DFT results

We ran PBE on Fe2Au3Ni3 [P-4m2] and found that its ΔEf is 0.07 eV per atom.
When K2TaNbO6 [P4/mmm] is calculated with PBE (remark: doubtful: it includes the strain energy of another functional's geometry), the ΔEf is -2.61 eV per atom.
When ZrMo2N3 [P6322] is calculated with PBE (remark: doubtful: it includes the strain energy of another functional's geometry), the ΔEf is -0.73 eV per atom.
When BaTi2SnO6 [P4/mmm] is calculated with MACE-MPA-0 (machine-learned potential), the ΔEf is -2.78 eV per atom.
When Fe3CoB4 [Pm] is calculated with PBE, the ΔEf is -0.37 eV per atom.
We ran PET-MAD-S 1.6 (machine-learned potential) on GaB5N4P2 [P3m1] (remark: doubtful: it includes the strain energy of another functional's geometry) and found that its ΔEf is -0.07 eV per atom.
We ran PBE on WTiCAl [R3m] and found that its ΔEf is -0.41 eV per atom.
We ran PBE on La2LuAlO6 [Cm] and found that its ΔEf is -3.28 eV per atom.
We ran PET-MAD-S 1.6 (machine-learned potential) on Sn4S5Se2Te [Cm] and found that its ΔEf is -0.43 eV per atom.
When SrNbSbS6 [P312] is calculated with SevenNet-0 (machine-learned potential), the ΔEf is -0.81 eV per atom.
Experiment gives Mo3Ga (Pm-3n) a formation enthalpy of -66.4 kJ/mol (powder, high-temperature direct synthesis calorimetry). When Mo3Ga [Cmmm] is calculated with PET-OMat-S (machine-learned potential), the ΔEf is 0.01 eV per atom.
When WPCl [P-6m2] is calculated with rev-vdW-DF2, the ΔEf is -0.05 eV per atom.
We ran LAK on MoFe2Al [I4/mmm] (remark: doubtful: it relaxed to a cell whose proportions differ from the given one's by over 8%) and found that its ΔEf is -0.06 eV per atom.
When InGaAsSb [Pmm2] is calculated with AM05, the ΔEf is -0.17 eV per atom.
When ErAgSn [F-43m] is calculated with PBEsol, the ΔEf is -0.54 eV per atom.
When CrTiZrN3 [P3m1] is calculated with MACE-MPA-0 (machine-learned potential), the ΔEf is -1.29 eV per atom.
We ran PBE on GaAlO3 [Cm] and found that its ΔEf is -2.41 eV per atom.
When Li4MoO4 [I4/m] is calculated with PBE, the ΔEf is -1.88 eV per atom.
When Ni2PAsS2 [P21] is calculated with PET-OMat-S (machine-learned potential), the ΔEf is -0.35 eV per atom.
We ran PBE on SrCo3Ni2As3 [Cmcm] and found that its ΔEf is -0.44 eV per atom.
When PtAgCuAl [Pmmm] is calculated with PBEsol, the ΔEf is -0.37 eV per atom.
We ran PBEsol on GaBP2 [P3m1] and found that its ΔEf is -0.15 eV per atom.
When Ba2ZrTiO6 [Fm-3m] is calculated with LDA (remark: doubtful: it includes the strain energy of another functional's geometry), the ΔEf is -3.56 eV per atom.
We ran PBEsol on Au3Zn3SnGe [Pm] and found that its ΔEf is -0.09 eV per atom.